Computed values

Ba₃Lu₄O₉ (R3) was studied in r²SCAN, where its average volume per atom equals 16 Å³/atom. In experiments on it, the volume is 16.24 Å³/atom (diffraction). Rb₃Ag₃F₁₃ (P1) was studied in r²SCAN, where its average volume per atom equals 18 Å³/atom. Within r²SCAN, Hg₃MnSe₄ (P4̄3m) is found to have an average volume per atom of 28 Å³/atom. Li₃YBi₂ (P3̄m1) was studied in r²SCAN, where its average volume per atom equals 23 Å³/atom. Within r²SCAN, ThCr2Si2-type LaIr₂Si₂ is found to have an average volume per atom of 18 Å³/atom. Experiment gives it a volume of 17.18 Å³/atom (diffraction). Within PBE, LaMnGe₃ (P6₃/mmc) is found to have an average volume per atom of 19 Å³/atom. Within r²SCAN, SrTh₂O₄(O₂) (P6₃/mmc) is found to have an average volume per atom of 15 Å³/atom. (C₂H₄O)(Br₂) (Cmcm) was studied in r2SCAN+D4, where its average volume per atom equals 15 Å³/atom. Mg₃Br₄Cl₂ (Imma) was studied in r2SCAN+rVV10, where its average volume per atom equals 25 Å³/atom. Within r²SCAN, GdC₃ (Immm) is found to have an average volume per atom of 12 Å³/atom. Within r2SCAN+rVV10, K₅AuO₂I₂ (Pbam) is found to have an average volume per atom of 27 Å³/atom. Experimentally, K5AuO2I2 (Pbam) has a volume of 27.84 Å³/atom (diffraction). CuFeCl₄ (P4̄2c) was studied in r2SCAN+U+rVV10, where its average volume per atom equals 23 Å³/atom. Pd₆Si₂P (P6̄) was studied in r²SCAN, where its average volume per atom equals 14 Å³/atom. Within r²SCAN, ScReSi (P6̄2m) is found to have an average volume per atom of 16 Å³/atom. Within r²SCAN, Mg₂SiS₄ (Pmn2₁) is found to have an average volume per atom of 23 Å³/atom. Within r²SCAN, ScNiRhGe3 (I4/mmm) is found to have an average volume per atom of 16 Å³/atom. SrHgF₄ (I4₁/amd) was studied in r2SCAN+rVV10, where its average volume per atom equals 15 Å³/atom. Within r²SCAN, RbNa₂ScF₆ (R3) is found to have an average volume per atom of 15 Å³/atom. GdBi₃O₄Cl₄ (Pmm2) was studied in r2SCAN+rVV10, where its average volume per atom equals 18 Å³/atom. Within r²SCAN, CaRu2As2 (I4/mmm) is found to have an average volume per atom of 18 Å³/atom. Within PBE, AlHfTaO₆ (P4₂nm) is found to have an average volume per atom of 11 Å³/atom. Within PBE, LuBS₃ (Pna2₁) is found to have an average volume per atom of 19 Å³/atom. Within r2SCAN+U, Ba₂CoTaO₆ (C2/c) is found to have an average volume per atom of 13 Å³/atom. InNb₂CTe₂ (P3̄m1) was studied in r²SCAN, where its average volume per atom equals 21 Å³/atom.